Computed values

hexagonal-diamond germanium, (11-20) facet, 12.0 Å film with H-terminated surfaces by HSE06 hybrid DFT → IP 4.73 eV
rhombohedral ordered Ga0.5Al1.5O3 (space group R-3, rhombohedral), (11-20) facet, 4.8-Å-thick slab by PBE0@PBE → IP 8.62 eV
chalcopyrite CdGeP2 (space group I-42d), (110) surface, 6.1 Å film by r2SCAN meta-GGA → IP 5.62 eV
ordered chalcopyrite zinc tin phosphide, (110) facet, 4.0-Å-thick slab by DFT (PBE) → IP 5.33 eV [lab value: ZnSnP2 (I-42d): ionisation energy 5.2 eV]
rhombohedral HfSiC2 (space group R3m, rhombohedral), (11-20) facet, 9.9-Å-thick slab by r2SCAN meta-GGA → IP 3.79 eV
rhombohedral Pb4SnSe4Te (space group R3m, rhombohedral), (11-20) facet, 8.7-Å-thick slab by DFT (PBEsol) → IP 4.59 eV
Mo3S4Se2 (space group Cm), sheet, 2 layers by DFT-LDA (remark: doubtful) → IP 5.52 eV
GeZrO4 (space group Cmmm), (010) surface, 6.7 Å film by DFT (PBE) → IP 7.52 eV
AlBNAs (space group Cm), (010) surface, 6.6 Å film by DFT (PBEsol) (remark: doubtful: the cells may differ in a second way, such as a distortion that only some of them made, so their differences needn't come from the stated change) → IP 5.01 eV
4H-tin disulfide, 2D sheet, 3L by PBEsol+D3(BJ) (remark: doubtful) → IP 6.47 eV [lab value: SnS2 (P-3m1): ionisation energy 6.44 eV (single crystal, 300 K, slight surface contamination, possible band bending, XPS)]
GaBAs2 (space group R3m), (11-20) surface, 7.4 Å film by DFT-LDA → IP 5.11 eV
Zn5SeTe4 (space group R3m), (11-20) surface, 8.5 Å film by DFT (PBE) → IP 5.32 eV
trigonal InGa2As2Sb (space group P3m1, trigonal), (11-20) facet, 6.4-Å-thick slab by DFT-LDA → IP 5.15 eV
beta-germanium nitride (space group P6_3/m, hexagonal), (0001) facet, 4.6-Å-thick slab by PBE0@PBE → IP 7.29 eV
cubic PtSnS (space group P2_13, cubic), (001) facet, 9.2-Å-thick slab by HSE06 hybrid DFT → IP 5.50 eV
2H-WSSe, 2D sheet, 4L by r²SCAN+D3(BJ) (remark: doubtful) → IP 5.81 eV
orthorhombic TiWO5 (space group Pmn2_1, orthorhombic), (100) facet, 3.8-Å-thick slab by r2SCAN meta-GGA → IP 7.21 eV
cubic NaO3Br (space group P2_13, cubic), (001) facet, 13.3-Å-thick slab by DFT (PBEsol) → IP 6.83 eV
rhombohedral Hg2PBr (space group R3m, rhombohedral), (11-20) facet, 8.6-Å-thick slab by DFT (PBE) → IP 5.27 eV
rhombohedral SnSb2Te4 (space group R-3m, rhombohedral), 2D sheet, layer count 1 by rev-vdW-DF2 → IP 5.08 eV
rhombohedral ordered Ga0.5Al0.5Sb (space group R3m, rhombohedral), (11-20) facet, 4.4-Å-thick slab by HSE06@PBE → IP 5.29 eV
monoclinic ordered Hf0.5Zr0.5O2 (space group P2_1, monoclinic), (100) facet, 10.1-Å-thick slab by DFT (PBEsol) → IP 7.10 eV
rutile-type silica, (001) facet, 5.4-Å-thick slab by DFT (PBE) → IP 7.87 eV [lab value: SiO2 (amorphous): ionisation energy 9.4 eV]
PbSnO2 (space group Imma), sheet, 1 layer by DFT-LDA → IP 4.92 eV